DFT results

- In7AlSb8 (Pmm2): OFR2 (remark: doubtful) density of electronic states g(E) within roughly 0.4 eV on either side of the Fermi level 0.433 states/eV per atom
- WO2 (Pbca): DFT-LDA density of electronic states g(E) within roughly 0.4 eV on either side of the Fermi level 0.354 states/eV per atom
- ZrNb3Se8 (R-3m), -1.2% biaxial strain in the (0001) plane: r2SCAN+rVV10 density of electronic states g(E) within roughly 0.4 eV on either side of the Fermi level 0.491 states/eV per atom, total energy per atom referenced to zero strain 3.635 meV/atom, mean in-plane stress σ_∥ (positive = tensile) -1.917 GPa
- LaY2O4 (Cmcm), +1.5% biaxial strain in the (001) plane: vdW-DF-cx (remark: doubtful: the average over energy may be far from the value at the Fermi level itself, and can even change the other way) density of electronic states g(E) within roughly 0.4 eV on either side of the Fermi level 0.276 states/eV per atom
- YSc2Hf3N6 (C2/m): r²SCAN density of electronic states g(E) within roughly 0.4 eV on either side of the Fermi level 0.232 states/eV per atom
- Sc2Hf5ZrN8 (I4/mmm): r2SCAN-L density of electronic states g(E) within roughly 0.4 eV on either side of the Fermi level 0.288 states/eV per atom
- TiAu4Zn3 (Cmmm): r²SCAN density of electronic states g(E) within roughly 0.4 eV on either side of the Fermi level 0.457 states/eV per atom
- FeO (P6_3/mmc), spins up-up-down: LDA+U density of electronic states g(E) within roughly 0.4 eV on either side of the Fermi level 0.856 states/eV per atom, spin polarization ratio near the Fermi energy -24.62 %, max. atomic spin moment m_s 3.709 Bohr magnetons, energy difference E − E(ferromagnetic start) 108.4 meV per Fe atom [lab value: FeO (Fm-3m): ordered moment 4.03 μB (for Fe, for the composition Fe₀.₉₉O, at 8 K, by neutron diffraction, on a powder)]
- TaMo3S7Se (P3m1): DFT-LDA density of electronic states g(E) within roughly 0.4 eV on either side of the Fermi level 0.191 states/eV per atom
- BaTa4C6 (P4/mmm), -1% uniaxial strain along [110]: GGA-PBEsol density of electronic states g(E) within roughly 0.4 eV on either side of the Fermi level 0.548 states/eV per atom, total energy per atom referenced to zero strain 0.458 meV/atom, uniaxial stress (+ tensile, − compressive) -0.892 GPa
- MoReTe4 (Pmmn): DFT-LDA density of electronic states g(E) within roughly 0.4 eV on either side of the Fermi level 0.396 states/eV per atom
- Mn3Pd (P-4m2): GGA-PBEsol density of electronic states g(E) within roughly 0.4 eV on either side of the Fermi level 1.076 states/eV per atom, max. atomic spin moment m_s 2.978 Bohr magnetons